C22H34Co2N2O20 [P-1], (100) surface, ending in O (out of CO) over half a plane of H, CO, O, half a plane of H, H, C (out of CO) and C by r2SCAN+rVV10 => computed E_g,surf 1.69 eV
L10 CoPt, palladium dissolved at low concentration by r²SCAN (remark: it replaces Co) => solution energy at the solubility limit 0.16 eV, change in volume on solute incorporation 5.4 Å³ per solute atom, μ_solute 0.3 μB
rutile-type iridium(IV) oxide, silicon dissolved at low concentration by r²SCAN (remark: it replaces Ir) => solution energy at the solubility limit 1.55 eV, change in volume on solute incorporation -8.4 Å³ per solute atom
ilmenite zinc tin trioxide, point defect V_Sn, growth conditions most conducive to defect formation by r2SCAN with HSE06 band edges (remark: further charges may be stable) => formation energy at the VBM for charge state +1 4.49 eV, formation energy at the VBM for charge state 0 6.26 eV, formation energy at the VBM for charge state -1 8.60 eV, formation energy at the VBM for charge state -2 10.62 eV, formation energy at the VBM for charge state -3 13.01 eV, formation energy at the VBM for charge state -4 15.69 eV
thortveitite-type indium pyrosilicate, point defect Mg_In by HSE (remark: further charges may be stable) => trap level E_t − E_v (0/1-) 0.90 eV, trap depth E_c − E_t (0/1-) 3.82 eV
Heusler ScPd₂Ga, (100) surface plane, terminated by 2 Pd, with ScGa beneath by r²SCAN => E_vac − E_F 4.7 eV
NiAs-type IrSn [P6₃/mmc], (101̄0) surface plane, Sn-terminated, with 2 Ir beneath by r²SCAN => displacement of surface tin atoms away from the middle of the slab -0.30 angstrom
2H-tungsten(IV) telluride, point defect Te_W, growth conditions most conducive to defect formation by r2SCAN+rVV10 with HSE06 band edges => formation energy at the VBM for charge state +2 2.81 eV, formation energy at the VBM for charge state +1 2.91 eV, formation energy at the VBM for charge state 0 3.21 eV, formation energy at the VBM for charge state -1 3.96 eV, formation energy at the VBM for charge state -2 4.83 eV
BiSbTe₃ [R3m], (0001) surface plane, Te-terminated, with Bi beneath, from the bulk band edges by HSE => IP 5.1 eV
Mg₂(SeO₃)F₂ [Pnma], point defect Fᵢ by r2SCAN with HSE06 band edges => ZPL of the conduction-band-to-defect transition (initial charge state 0) 4.30 eV, relaxation energy for electron capture in charge state 0 1.90 eV, average phonon energy for electron capture in charge state 0 73 meV, HR factor S, lower limit (e⁻ capture, charge state 0) 26.2, classical ΔE_b for nonradiative electron capture at charge 0 0.76 eV, emission maximum assuming radiative electron capture by a center of charge 0 2.40 eV
MgCuAs [P4/nmm] by r²SCAN => energy above the hull (EAH) 22 meV per atom, E_coh 3.25 eV per atom, density 5.50 g/cm³
copper zinc tin selenide [I4̄2m], point defect Cu_Zn, growth conditions most conducive to defect formation by r2SCAN with HSE06 band edges => formation energy at the VBM for charge state 0 0.52 eV, formation energy at the VBM for charge state -1 0.56 eV
cubic YSn₃, (110) surface plane, terminated by half a layer of Sn, with YSn beneath by r²SCAN => direction-averaged surface stress (tensile positive) 1.3 N/m
Ni₁.₈₃₃Zn₁.₁₆₇V₂O₈ [Cmce], random solid solution by r2SCAN+U => atomic volume 11 Å³/atom
Tl₂HfSe₃ [P2₁/m], point defect Hfᵢ, growth conditions most conducive to defect formation by r2SCAN+rVV10 with HSE06 band edges (remark: further charges may be stable) => E_form (E_F at midgap) 3.06 eV
ε-diiron trioxide, (010) surface plane, O-terminated, with half a layer of O and Fe beneath, from the bulk band edges by HSE => IP 7.8 eV [experimental value: Fe2O3 (hematite (alpha, corundum type), R-3c): ionisation energy 6.6 eV (film, photoelectron spectroscopy)]